2H-NbSe2 (P63/mmc): theory against experiment

### Plasma energy
| source | value | notes |
|---|---|---|
| r2SCAN, from the optical spectrum | 2.69 eV | calculated |
| r2SCAN+rVV10, from the optical spectrum | 1.57 eV | calculated |
| r2SCAN+rVV10 | 1.53 eV | calculated |
| r2SCAN, from the Fermi surface | 1.26 eV | calculated |
| experiment | 2.71 eV | in the basal plane, conductivity sum rule to 8 |
| experiment | 1.21 eV | along c, conductivity sum rule to 8 |